Computed values

aluminum rhodium oxide Al4Rh2O9 (C2/m) by DFT-HSE06 → calculated least direct gap 3.96 eV, calculated band gap with spin-orbit coupling 3.82 eV, density 5.38 g/cm³, energy above competing phases 26 meV/atom
ZnAlGeN3 (C222) by DFT-HSE06 → calculated least direct gap 3.41 eV
gallium telluride Ga2Te5 (I4/m) by DFT-HSE06 → calculated least direct gap 1.56 eV, calculated band gap with spin-orbit coupling 1.44 eV [measured: Ga2Te5 (I4/m): smallest direct gap 1.36 eV (film, optical absorption corrected for scattering)]
Tl2In10Ge3Te19 (C2) by DFT-HSE06 → calculated least direct gap 1.54 eV
sodium rhenium oxide Na4ReO5 (P-1) by DFT-HSE06 → calculated least direct gap 1.61 eV
Cu2ZnSnO4 (C2/m) by DFT-HSE06 → calculated least direct gap 2.07 eV, density 6.21 g/cm³, energy above competing phases 22 meV/atom
Cu2Ta4O11 (C2/c) by DFT-PBEsol → calculated least direct gap 1.64 eV
Ag3Sn3Ge2P6 (I-43m) by HSEsol → calculated least direct gap 1.34 eV, calculated band gap with spin-orbit coupling 1.32 eV, density 5.57 g/cm³, energy above competing phases 67 meV/atom